1. tetragonal HoTiGe (No. 129): DFT (r2SCAN) mean atomic volume 20.7 Å3/atom [experiment: volume = 20.30 Å³/atom (diffraction)]
2. monoclinic Ba3InN (No. 12): DFT (r2SCAN) mean atomic volume 36.3 Å3/atom
3. TbCuOS (P4/nmm): DFT (r2SCAN) mean atomic volume 15.2 Å3/atom
4. tetragonal Nb3Au2 (No. 139): DFT (r2SCAN) mean atomic volume 17.7 Å3/atom [experiment: volume = 17.34 Å³/atom (diffraction)]
5. ThHfN2 (R-3m): DFT (r2SCAN) mean atomic volume 14.1 Å3/atom
6. AgCuZnSiTe4 (I-4): DFT (r2SCAN) mean atomic volume 28.2 Å3/atom
7. trigonal Sb4SiTe7 (No. 164): r2SCAN+D4 mean atomic volume 31.5 Å3/atom
8. 3C-silicon carbide (No. 216): r2SCAN+rVV10 mean atomic volume 10.3 Å3/atom [experiment: volume = 10.35 Å³/atom (diffraction)]